Computed values

- LiBiO3 (R-3): r2SCAN volume 12.4 Å³/atom
- tetragonal LaNi4B4 (lanthanum nickel boride) (P42/n, #86): PBE magnetic moment 0.00 μB/atom
- rhombohedral In5P3As2 (R3m, #160), uniaxial strain ∥ [0001]: +1.5%: SevenNet-0 (machine-learned potential) volume 27.8 Å³/atom
- wurtzite HgS (P63mc, #186), uniaxial strain ∥ [11-20]: -3.6%: PET-MAD-S 1.6 (machine-learned potential) volume 25.9 Å³/atom [lab value: unstrained HgS (F-43m): volume = 25.05 Å³/atom (diffraction)]
- monoclinic Sc3GaP4 (scandium gallium phosphide) (Cm, #8): PET-MAD-S 1.6 (machine-learned potential) formation energy -0.95 eV/atom
- rhombohedral MgAl intermetallic (R-3m, #166), uniaxial strain ∥ [1-100]: +0.5%: MS2 density of states within about 0.2 eV of the Fermi level 0.417 states/eV per atom, mean Fermi velocity 11.51 10⁵ m/s
- zinc-blende ZnS: revPBE shear modulus (Hill average) 32.29 GPa, Young's modulus (Hill average) 83.01 GPa, elastic constant C11 91.04 GPa, elastic constant C12 51.17 GPa, elastic constant C44 44.61 GPa [lab value: shear modulus = 31.5 GPa (sphalerite, 298 K, isotropic average), Young's modulus = 74.5 GPa (Cleartran grade), C11 = 103.2 GPa (cubic, single crystal), C12 = 65.3 GPa (zincblende, 300 K), C44 = 46.2 GPa (cubic ZnS structure)]
- cubic Ge5C3 (P-43m, #215): LDA lowest optical phonon at the zone centre (negative if imaginary) 150.8 cm⁻¹
- tetragonal MgTiO3 (magnesium titanium oxide) (I4/mcm, #140): r2SCAN (remark: doubtful) hole mass (harmonic mean over directions) 0.684 m_e
- trigonal Hf2NbO6 (hafnium niobium oxide) (P-3m1, #164), (0001) plane strained biaxially by +3%: r2SCAN (remark: doubtful: the average over energy may be far from the value at the Fermi level itself, and can even change the other way) density of states within about 0.2 eV of the Fermi level 0.729 states/eV per atom
- orthorhombic Pt2GeSi (Pmc21, #26): PET-MAD-S 1.6 (machine-learned potential) (remark: without LO-TO splitting) highest zone-center phonon 360 cm-1
- Al4SbP3 (P-43m), on the lattice of Al4AsP3: GFN1-xTB (tight binding) bulk modulus 80 GPa